Simulation summary

Compound  Space group  Case  Theory  Remark  Result  measured
W5Mo3  P4/mmm  (110) surface, 11.1 Å film  WC  doubtful: it includes the strain energy of another functional's geometry  surface formation energy 3.54 J/m^2  -
orthorhombic SrHfO3  Pnma, No. 62  bismuth incorporated on the hafnium sublattice (BiHf), on 1 of 8 sublattice sites  HSE06 hybrid DFT  -  calculated largest energy gap near the Fermi level 2.440 eV; calculated energy of the lowest unoccupied state relative to the highest occupied state 0.000 eV  SrHfO3 (Pnma): band gap 6.1 eV (film, spectroscopic ellipsometry)
TiAl3-type TaPd3  -  iridium incorporated on the tantalum sublattice (IrTa), on 1 of 9 sublattice sites  HSE06 hybrid DFT  -  density of electronic states g(E) within roughly 0.4 eV on either side of the Fermi level 0.320 states/eV per atom  -
(10-10) Ca6NiSb2 surface  P-62m, No. 189  slab thickness = 14.2 Å  r2SCAN meta-GGA  -  density of electronic states g(E) within roughly 0.2 eV on either side of the Fermi level 0.514 states/eV per atom  -
Mn6Co5Ni  Immm  (001) surface, 12.0 Å film  HSE06 hybrid DFT  -  calculated band gap E_g 0.00 eV  -
Sr2Ca2Mg  I4/mmm  (110) surface, 11.7 Å film  DFT (PBEsol)  -  density of electronic states g(E) within roughly 0.2 eV on either side of the Fermi level 1.156 states/eV per atom  -
Cd6HgSeTe6  R3m, No. 160  antimony incorporated on the tellurium sublattice (SbTe) (site 4 of 6), on 1 of 18 sublattice sites  Hartree-Fock  doubtful: a missing or small moment may come from starting with too little spin, or none  total magnetization of the cell 0.000 μB; max. atomic spin moment m_s 0.000 μB  -
Zn3In  -  (001)-oriented film, roughly 8 Å in thickness, outermost In sites occupied by Pb  DFT (PBEsol)  -  average nearest-neighbour interatomic distance 2.623 Å; distance between the outermost atomic planes 7.280 Å; nearest-neighbour separation between a substitutional atom and the host film 2.877 Å  -
Rh2Al5  P63/mmc, No. 194  -  DFT (PBEsol)  -  ΔH_f -0.75 eV atom⁻¹  -
ZrRhAs  F-43m, No. 216  -  HLE17  -  hole eff. mass (directional harmonic avg.) 0.345 m_0  -
chalcopyrite CdSnP2  I-42d, No. 122  tellurium incorporated on the cadmium sublattice (TeCd), on 1 of 8 sublattice sites  AM05  doubtful: it includes the strain energy of another functional's geometry  substitution energy E_sub 2.37 eV  -
Y2S2Se  Immm, No. 71  arsenic incorporated on the sulfur sublattice (AsS), on 1 of 14 sublattice sites  N12  -  calculated largest energy gap near the Fermi level 1.240 eV; calculated energy of the lowest unoccupied state relative to the highest occupied state 0.027 eV  -